DFT results

At the PBEsol level, a neutral Cs vacancy in CsRbGeF6 (space group F-43m) (36-atom cell, from the pure elements) (remark: doubtful: it includes the strain energy of another functional's geometry) shows a formation energy E_f of 7.9 eV.
According to LDA, titania-II(100) surface (4.5 Å film) has a CBM depth below vacuum of 5.1 eV. When TiO2 (phase not stated) is measured, the electron affinity is 3.9 eV.
At the PBE level, the (110) surface of Sc4InN5 (space group I4/mmm) (9.1 Å film) shows a CBM depth below vacuum of 2.9 eV.
According to PET-OMAD-S+D3(BJ) (machine-learned potential), a sheet of WMoS2Se2 (space group Cm) (5 layers) has a cleaving energy of 0.9 J/m2.
At the HSE06@PBE level, CdZnSe₂ (space group P3m1, #156) shows a calculated band-gap energy of 1.4 eV. In the lab, CdZnSe2 (alloy, F-43m) shows a band gap of 2.1 eV (experimental value quoted from Adachi's 2009 compilation).
According to PBEsol, the (001) surface of vanadium dioxide(R) (4.2 Å film) has a surface energy γ of 1.7 J/m2.
At the r²SCAN level, the (010) surface of CaF₂ (calcium fluoride) (space group Pmc2₁, #26) (12.5 Å film) shows a CBM depth below vacuum of 1.8 eV.
According to LDA, Ga₄P₃As (space group Pmm2, #25) has an a-axis length of 3.853 angstrom, a b-axis lattice constant of 7.706 angstrom and a unit-cell parameter c of 5.445 angstrom.
According to PBE, Ti₂NbCN₂ (space group P3̄m1, #164) has a formation energy of -1.2 eV per atom.
At the PET-OMat-S+D3(BJ) (machine-learned potential) level, NaCuCl2 (space group P3m1) shows a C44 of 1.84 GPa.
According to LDA, a sheet of ZrSnS2Se2 (space group Pm) (1 layer) has a near-Fermi-level density of states (DOS, window half-width ≈ 0.2 eV) of 0.192 states/eV per atom.
According to r²SCAN+D3(BJ), YbMg₂Sb₂(0001) surface (space group P3̄m1, #164) (7.4 Å film) (remark: 4f levels left out) has an ionization potential (IP) of 4.0 eV.
At the PBE level, ZrSnO₄ (space group P2₁/c, #14) (remark: doubtful: the cell and its end members may not have kept one structure) shows an enthalpy of mixing ΔH_mix from the Pa3̄ end members SnO₂ and ZrO₂ of 45.50 meV atom⁻¹.
According to PBE, the (11-20) surface of LiOsO3 (space group R-3c) (10.2 Å film) has a near-Fermi-level density of states (DOS, window half-width ≈ 0.2 eV) of 0.444 states/eV per atom.
According to PBEsol, neutral interstitial oxygen in MgSiP₂O₈ (space group Amm2, #38) (24-atom cell, from the pure elements) has a formation energy E_f of 2.7 eV.
According to MACE-MPA-0 (machine-learned potential), Au₄CuAgSn₆ (space group P3m1, #156) has a S-wave velocity of the polycrystalline material of 1.225 km s⁻¹ and a Debye temperature (elastic) of 144.7 K.